We ran r2SCAN meta-GGA on chalcopyrite CdSnAs2 in I-42d and found that its unit-cell edge length a is 6.146 angstrom and its c is 12.03 angstrom. Experimentally, it has a = 6.089, c = 11.925 Å (chalcopyrite, 298 K).
When Al at the Zn position (AlZn) in MgZnO2 in No. 51 (+2% biaxial strain in the (100) plane ({0001} of the parent hexagonal lattice), 25% Al doping) is calculated with PBE+D3(BJ), the unit-cell edge length a is 4.240 angstrom, the unit-cell edge length b is 3.559 angstrom, the c is 6.126 angstrom, the mean dopant-site bond length (CN = 5) is 1.910 angstrom and the lattice volume change on a per-atom basis is -0.039 %.
We ran DFT-LDA on Cd2ZnSeTe2 in No. 44 and found that its unit-cell edge length a is 4.317 angstrom, its unit-cell edge length b is 4.349 angstrom, its c is 18.43 angstrom, its ρ is 5.992 g/cm^3, its nearest-neighbor distance averaged over all atoms is 2.615 angstrom and its shortest nearest-neighbor distance is 2.487 angstrom.
We ran DFT (PBE) on CaHfO2F2 in No. 160 and found that its unit-cell edge length a is 3.721 angstrom, its c is 18.84 angstrom, its ρ is 6.361 g/cm^3, its nearest-neighbor distance averaged over all atoms is 2.170 angstrom and its shortest nearest-neighbor distance is 1.958 angstrom.
We ran DFT (PBE) on Si at the Al position (SiAl) (4-fold site) in CaInAl2As in No. 156 (1 in every 12 substituted) and found that its unit-cell edge length a is 4.397 angstrom, its c is 7.325 angstrom, its mean dopant-site bond length (CN = 4) is 2.631 angstrom and its lattice volume change on a per-atom basis is -0.161 %.
We ran DFT (PBEsol) on Li2Pt3B in No. 212 and found that its unit-cell edge length a is 6.756 angstrom, its ρ is 13.14 g/cm^3, its nearest-neighbor distance averaged over all atoms is 2.290 angstrom and its shortest nearest-neighbor distance is 2.148 angstrom. As measured, Li2Pt3B (P4332) has a = 6.755 Å.
We ran DFT (PBE) on Ag at the Ni position (AgNi) (next to 1 Ge, 6 Ni and 6 Si) in Ni4GeSi3 in No. 146 (1 in every 16 substituted) and found that its unit-cell edge length a is 6.473 angstrom, its c is 8.165 angstrom, its mean dopant-site bond length (CN = 13) is 2.747 angstrom and its lattice volume change on a per-atom basis is 3.071 %.
When Hg substituting for In (site 1 of 2) in In2Ga2Se3Te in P3m1 (1 in 8) is calculated with PBE+D3(BJ), the unit-cell edge length a is 3.989 angstrom, the c is 16.34 angstrom, the mean dopant-site bond length (CN = 4) is 2.658 angstrom and the lattice volume change on a per-atom basis is -0.932 %.